Simulation summary

| Compound | Space group | experiment | Method | Result |
|---|---|---|---|---|
| CaMg<sub>2</sub>(PO<sub>4</sub>)<sub>2</sub> | P-3, trigonal | - | r2SCAN meta-GGA | P 3p orbital occupancy per atom 1.0; centre of gravity of the occupied P 3p states with respect to the top of the valence band -4.78 eV; O 2p orbital occupancy per atom 5.2; centre of gravity of the occupied O 2p states with respect to the top of the valence band -2.48 eV |
| C<sub>15</sub>H<sub>14</sub>ClN | Cc, monoclinic | - | r2SCAN+rVV10 | energy spacing of the two uppermost valence bands 0.00 eV |
| Cs<sub>4</sub>U<sub>3</sub>Si<sub>4</sub>O<sub>17</sub> | Cm, monoclinic | Cs4U3Si4O17 (C2/m): volume = 17.72 Å³/atom (293 K, diffraction) | r2SCAN+U | mean atomic volume 17.9 A^3/atom |
| Mg-Ag-In compound MgAgIn<sub>14</sub> | P4/mmm, tetragonal | - | r2SCAN meta-GGA | interband part of Im ε(ω) at a photon energy of 3 eV 4.2; interband part of Im ε(ω) at a photon energy of 5 eV 1.0 |
| C<sub>2</sub>H<sub>8</sub>Li<sub>2</sub>N<sub>8</sub>O<sub>8</sub> | C2/c, monoclinic | - | r2SCAN+rVV10 shifted to the HSE06 gap | refractive index n for 589 nm light polarised at 43° to the c axis 1.52; index of refraction for b-polarized light (589 nm) 1.96; refractive index at 589 nm in a direction 31° from the a axis 2.50 |
| calcium lanthanum gallium silicide (CaLa<sub>3</sub>GaSi<sub>3</sub>) | Pmm2, orthorhombic | - | r2SCAN meta-GGA | mean Bader effective charge Q<sub>B</sub> of Ca 1.33 e; mean Bader effective charge Q<sub>B</sub> of La 1.24 e; mean Bader effective charge Q<sub>B</sub> of Ga -1.17 e; mean Bader effective charge Q<sub>B</sub> of Si -1.30 e |
| mercury beryllium selenide (HgBeSe<sub>2</sub>) | Pna2<sub>1</sub>, orthorhombic | - | r2SCAN shifted to the HSE06 gap | theoretical optical absorption onset relative to E<sub>g</sub> 0.07 eV; absorption threshold for vertical transitions at α = 10 μm⁻¹ 3.03 eV; 589 nm absorption coefficient due to k-conserving transitions 2.3 per μm; ideal solar cell efficiency η (thickness L = 0.5 μm, direct absorption) 22.1 % |
| Li3CmBi2 | P-3m1 | - | r2SCAN meta-GGA | Cm magnetic moment 6.93 Bohr magnetons; local magnetic moment on Bi -0.04 Bohr magnetons |
| barium strontium calcium telluride (BaSr<sub>2</sub>CaTe<sub>4</sub>) | P2/m, monoclinic | - | HSE06 hybrid DFT | theoretical energy band gap 2.33 eV |
| Cs-K-Mg-Sn compound CsK<sub>3</sub>Mg<sub>2</sub>Sn<sub>2</sub> | Pm, monoclinic | - | r2SCAN meta-GGA | theoretical energy band gap 0.39 eV |
| RbCuCoCl4 | P21/m | - | r2SCAN+U+rVV10 shifted to the HSE06 gap | absorption threshold for vertical transitions at α = 1 μm⁻¹ 3.48 eV; theoretical optical absorption onset relative to E<sub>g</sub> 0.17 eV; absorption threshold for vertical transitions at α = 10 μm⁻¹ 3.56 eV; 589 nm absorption coefficient due to k-conserving transitions 0.00 per μm; ideal solar cell efficiency η (thickness L = 0.5 μm, direct absorption) 1.6 % |
| Rb3CdSn4 | Pmmn | - | r2SCAN meta-GGA | total DOS at the Fermi energy calculated with SOC 0.30 per eV per atom |